Computed values

* PtPd5Si3 [Amm2]: PBE bulk modulus 183 GPa
* Nb2SeS3Br4 [Cm], free-standing 2D crystal, 3-layer stack: HSE06@PBE ionization energy 5.79 eV
* AlGaAsSb(11-20) [P3m1], 6.2 Å thick film: PBEsol surface energy 0.60 J/m2
* lead dibromide (PbBr2), free-standing 2D crystal: r2SCAN ionization energy 7.28 eV
* wurtzite germanium carbide [P6_3mc], Co replacing Ge (Co_{Ge}), 1 of 24 replaced: PBE net spin moment of the cell 1 μB, largest spin moment on one atom 0.621 μB
* TaW3 [R-3m], (0001) surface, 5.6 Å film: LDA work function 3.86 eV
* NbTaLi2S6 [R3], neutral Nb on the Li site (Nb_{Li}) (site 2 of 2), supercell size: 30 atoms: PBEsol (remark: doubtful) net spin moment of the cell 0.500 μB, largest spin moment on one atom 0.183 μB
* YbGePI [R3m], sheet, 1 layer: rev-vdW-DF2 (remark: doubtful; 4f levels left out) ionization energy 5.89 eV
* TaSbO5 [Amm2], neutral Li interstitial, 28-atom cell, from the pure elements: revPBE (remark: doubtful: it includes the strain energy of another functional's geometry) defect formation energy -1.88 eV
* Nb2AsN [Pc]: r2SCAN mean distance from N to its 6 nearest neighbours 2.370 Å, mean distance from As to its 6 nearest neighbours 2.642 Å
* Zn3Hg2CdSe3Te3 [P31m]: revPBE shear modulus (Hill average) 14.04 GPa, Young's modulus (Hill average) 37.49 GPa, highest zone-centre vibration of the computed cell 179.7 cm⁻¹, Poisson's ratio (Hill average) 0.335, longitudinal speed of sound in a polycrystal 3.112 km/s, transverse speed of sound in a polycrystal 1.548 km/s
* HfW2TaSe8 [P-6m2]: LAK density of states within about 0.4 eV of the Fermi level 0.256 states/eV per atom
* Zn4Cd4S6TeSe [Fmm2]: PET-OMat-S (machine-learned potential) volume 24.6 Å³/atom
* InNi2La2 [P4/mbm]: PBE theoretical band gap 0.00 eV; vs expt.: band gap = 0 eV (tetragonal Mo2FeB2 type, metallic, no gap)
* rocksalt caesium fluoride(110) [Fm-3m], 12.8 Å thick film: PBEsol electron affinity 0.73 eV
* AgCo(10-10) [R-3m], 4.7 Å thick film: PET-OMat-S (machine-learned potential) surface energy 1.03 J/m2